| Compound | Space group | Case | Method | Mean atomic volume [Å3/atom] | expt. |
|---|---|---|---|---|---|
| 8H-CSi | - | -1% uniaxial strain along [1-100] | GFN1-xTB (tight binding) | 11.2 | unstrained CSi (8-layer polytype, P63mc): volume = 10.34 Å³/atom (diffraction) |
| In3Al3AsSb5 | P3m1 | - | PET-MAD-S 1.6 (machine-learned potential) | 31.0 | - |
| CsI | P63/mmc | at 1 GPa | PBE | 55.1 | CsI (Pm-3m) at ambient pressure: volume = 47.62 Å³/atom (diffraction) |
| HfMo2N3 | P-3m1 | - | SevenNet-l3i5 (machine-learned potential) | 10.9 | - |
| B2C2Ni | Pnnm | - | PBE | 8.3 | - |
| MoNb | R-3m | - | PBE | 17.3 | - |
| In4Sr | I4/mmm | - | PBEsol | 28.5 | - |
| orthorhombic NiGe | Pnma | -0.8% uniaxial strain along [100] | PBEsol | 13.1 | unstrained NiGe (Pnma): volume = 13.40 Å³/atom (diffraction) |
| SrAsNO2 | P4/mmm | - | LDA | 11.4 | - |
| AsIn4N3 | Pmm2 | - | GFN1-xTB (tight binding) | 19.1 | - |
| epsilon-NTa | P-62m | -1% biaxial strain in the (0001) plane | SevenNet-0 (machine-learned potential) | 11.4 | unstrained NTa (P-62m): volume = 11.34 Å³/atom (diffraction) |
| Ge2Se2SnTe | P3m1 | - | LDA | 24.4 | - |